Computed values

Mg4 Nb1 O4 S1 in I4/m, tetragonal | DFT-PBEsol | atomic volume 11.3 Å^3/atom
Mo1 S1 Se1 in Cm, monoclinic, (100) biaxial strain, ε = +0.75% | r2SCAN+D3(BJ) (remark: without LO-TO splitting) | maximum zone-center phonon frequency (no LO-TO splitting) 436 cm⁻¹; vs observed: Mo1 S1 Se1 (Janus 2H-type monolayer, P3m1): highest zone-centre phonon 444 cm⁻¹ (monolayer, 10 K, Raman)
In1 Nb1 Ta2 in P4/mmm, tetragonal | DFT-PBEsol | bulk modulus 163 GPa
ordered In₀.₂₅Ga₀.₇₅P₀.₂₅Sb₀.₇₅ in P3m1, trigonal | DFT-r2SCAN | atomic volume 28.1 Å^3/atom
Ag1 B1 Se2 in Cc, monoclinic, at a pressure of 2 GPa | DFT-PBEsol | lowest optical phonon frequency at Γ (imaginary shown as negative) 38.79 cm⁻¹
ordered Ba₀.₅Ca₀.₅AgAs in P3̄m1, trigonal, (112̄0) biaxial strain, ε = -1% | BEEF-vdW | lowest optical phonon frequency at Γ (imaginary shown as negative) 35.28 cm⁻¹
Ca1 Cu2 In1 in P4/mmm, tetragonal | GAM | density of states within about 0.2 eV of the Fermi energy 0.419 states/eV per atom | mean magnitude of the group velocity on the Fermi surface 7.610 10⁵ m/s | GH 29.09 GPa | VRH-averaged elastic modulus E 72.87 GPa | single-crystal elastic constant C11 94.44 GPa | single-crystal elastic constant C12 18.03 GPa
Mg6 S1 Se4 Te1 in Cm, monoclinic | DFT (LDA) (remark: doubtful: it includes the strain energy of another functional's geometry) | enthalpy of formation -1.14 eV per atom